With SevenNet-l3i5+D3(BJ) (machine-learned potential), we obtain for GaAlP2 [P3m1] an elastic constant C44 of 32.87 GPa, a Poisson's ratio (Hill average) of 0.299, a Vickers hardness (empirical estimate) of 6.125 GPa, a longitudinal speed of sound in a polycrystal of 6.587 km/s, a transverse speed of sound in a polycrystal of 3.527 km/s and an elastic Debye temperature of 430.6 K.
Calculations on ZrTa4W3C8 [R3m] with PET-MAD-S 1.6 (machine-learned potential) yield an elastic constant C44 of 192.2 GPa, a Poisson's ratio (Hill average) of 0.276, a longitudinal speed of sound in a polycrystal of 5.848 km/s, a transverse speed of sound in a polycrystal of 3.255 km/s and an elastic Debye temperature of 484.5 K.
Calculations on wurtzite HgSe [P63mc] (lattice parameters set to CdSe values) with MACE-MPA-0+D3(BJ) (machine-learned potential) yield an elastic constant C44 of 6.95 GPa, a Poisson's ratio (Hill average) of 0.429, a longitudinal speed of sound in a polycrystal of 2.755 km/s, a transverse speed of sound in a polycrystal of 0.974 km/s and an elastic Debye temperature of 107.3 K. Experiment gives unstrained HgSe (F-43m) a Poisson's ratio of 0.361 (isotropic average of measured elastic constants) and a Debye temperature of 151 K (from elastic constants, 10 MHz pulse-echo elastic constants).
With LDA, we obtain for NaCuS [P4/nmm] (lattice parameters set to NaCuSe values) an elastic constant C44 of 25.39 GPa, a Poisson's ratio (Hill average) of 0.208, a longitudinal speed of sound in a polycrystal of 3.643 km/s, a transverse speed of sound in a polycrystal of 2.212 km/s and an elastic Debye temperature of 279.8 K.
With MACE-MPA-0 (machine-learned potential), we obtain for Ru6AgNi [P-6m2] an elastic constant C44 of 90.50 GPa, a Poisson's ratio (Hill average) of 0.319, a longitudinal speed of sound in a polycrystal of 5.989 km/s, a transverse speed of sound in a polycrystal of 3.088 km/s and an elastic Debye temperature of 429.2 K.
With Stillinger-Weber (force field), we obtain for HgZnS2 [R3m] an elastic constant C44 of 23.25 GPa, a Poisson's ratio (Hill average) of 0.353, a longitudinal speed of sound in a polycrystal of 4.501 km/s, a transverse speed of sound in a polycrystal of 2.144 km/s and an elastic Debye temperature of 255.1 K.
Calculations on Mg3Zn2S3Se2 [R3m] with SevenNet-l3i5 (machine-learned potential) yield an elastic constant C44 of 14.69 GPa, a Poisson's ratio (Hill average) of 0.350, a longitudinal speed of sound in a polycrystal of 4.963 km/s, a transverse speed of sound in a polycrystal of 2.381 km/s and an elastic Debye temperature of 278.7 K.
Calculations on YSc2InP4 [I4/mmm] with PET-MAD-S 1.6 (machine-learned potential) yield an elastic constant C44 of 35.68 GPa, a Poisson's ratio (Hill average) of 0.275, a longitudinal speed of sound in a polycrystal of 6.080 km/s, a transverse speed of sound in a polycrystal of 3.389 km/s and an elastic Debye temperature of 409.6 K.
With GGA-PBEsol, we obtain for In2AsSb [P-4m2] (remark: doubtful) an elastic constant C44 of 28.49 GPa, a Poisson's ratio (Hill average) of 0.311, a Vickers hardness (empirical estimate) of 3.161 GPa, a longitudinal speed of sound in a polycrystal of 3.679 km/s, a transverse speed of sound in a polycrystal of 1.926 km/s and an elastic Debye temperature of 203.4 K.
Calculations on Al6N5P [P3m1] with PET-OMat-S (machine-learned potential) yield an elastic constant C44 of 86.75 GPa, a Poisson's ratio (Hill average) of 0.254, a Vickers hardness (empirical estimate) of 13.64 GPa, a longitudinal speed of sound in a polycrystal of 9.458 km/s, a transverse speed of sound in a polycrystal of 5.433 km/s and an elastic Debye temperature of 787.2 K.
Calculations on Rb2MgZnF6 [P4/mmm] with PET-MAD-S 1.6+D3(BJ) (machine-learned potential) yield an elastic constant C44 of 49.35 GPa.
Calculations on CdO [P42/mnm] with GGA-PBEsol yield an elastic constant C44 of 14.14 GPa and a Poisson's ratio (Hill average) of 0.429.
With SevenNet-0 (machine-learned potential), we obtain for Ga5Al2SbAs6 [R3m] an elastic constant C44 of 20.38 GPa, a Poisson's ratio (Hill average) of 0.311, a Vickers hardness (empirical estimate) of 3.600 GPa, a longitudinal speed of sound in a polycrystal of 4.303 km/s, a transverse speed of sound in a polycrystal of 2.253 km/s and an elastic Debye temperature of 258.0 K.
Calculations on TaMo2 [P-3m1] with MACE-MPA-0 (machine-learned potential) yield an elastic constant C44 of 132.7 GPa, a Poisson's ratio (Hill average) of 0.349, a longitudinal speed of sound in a polycrystal of 5.843 km/s, a transverse speed of sound in a polycrystal of 2.815 km/s and an elastic Debye temperature of 370.5 K.
With PET-OMat-S (machine-learned potential), we obtain for MgAc4HgGe2 [R-3m] an elastic constant C44 of 12.74 GPa, a Poisson's ratio (Hill average) of 0.358, a longitudinal speed of sound in a polycrystal of 2.672 km/s, a transverse speed of sound in a polycrystal of 1.258 km/s and an elastic Debye temperature of 133.2 K.
Calculations on Al2PAs [R3m] with GFN1-xTB (tight binding) yield an elastic constant C44 of 29.45 GPa.
Calculations on NbNi9In2 [P4/mmm] with PET-OMat-S (machine-learned potential) yield an elastic constant C44 of 99.36 GPa, a Poisson's ratio (Hill average) of 0.305, a longitudinal speed of sound in a polycrystal of 5.449 km/s, a transverse speed of sound in a polycrystal of 2.886 km/s and an elastic Debye temperature of 411.0 K.
With GFN1-xTB (tight binding), we obtain for 3R-NbS2 [R3m] (remark: doubtful: it relaxed to a cell whose proportions differ from the given one's by over 8%) an elastic constant C44 of -18.98 GPa.
With PET-MAD-S 1.6 (machine-learned potential), we obtain for Al7PAs6 [R3] an elastic constant C44 of 36.11 GPa, a Poisson's ratio (Hill average) of 0.255, a Vickers hardness (empirical estimate) of 6.155 GPa, a longitudinal speed of sound in a polycrystal of 5.934 km/s, a transverse speed of sound in a polycrystal of 3.404 km/s and an elastic Debye temperature of 398.3 K.
Calculations on InGa3S4 [P3m1] with PET-MAD-S 1.6+D3(BJ) (machine-learned potential) yield an elastic constant C44 of 11.03 GPa.
With PET-OMat-S (machine-learned potential), we obtain for InGaP2 [P3m1] an elastic constant C44 of 31.74 GPa, a Poisson's ratio (Hill average) of 0.261, a Vickers hardness (empirical estimate) of 5.633 GPa, a longitudinal speed of sound in a polycrystal of 5.161 km/s, a transverse speed of sound in a polycrystal of 2.936 km/s and an elastic Debye temperature of 338.5 K.
Calculations on NiCuAl3 [P3m1] with PET-OMat-S (machine-learned potential) yield an elastic constant C44 of 72.95 GPa, a Poisson's ratio (Hill average) of 0.232, a longitudinal speed of sound in a polycrystal of 6.874 km/s, a transverse speed of sound in a polycrystal of 4.063 km/s and an elastic Debye temperature of 552.8 K.
Calculations on HfTa3C2O2 [P3m1] with MACE-MPA-0 (machine-learned potential) yield an elastic constant C44 of 47.11 GPa.
With GGA-PBE, we obtain for Mo an elastic constant C44 of 102.7 GPa, a Poisson's ratio (Hill average) of 0.300, a longitudinal speed of sound in a polycrystal of 6.459 km/s, a transverse speed of sound in a polycrystal of 3.455 km/s and an elastic Debye temperature of 457.7 K. When it is measured, the C44 is 110 GPa (bcc), the Poisson's ratio is 0.293 (bcc), the longitudinal speed of sound is 6.25 km/s (polycrystal, 295 K), the transverse speed of sound is 3.4 km/s (293 K) and the Debye temperature is 380 K (bcc, mean value).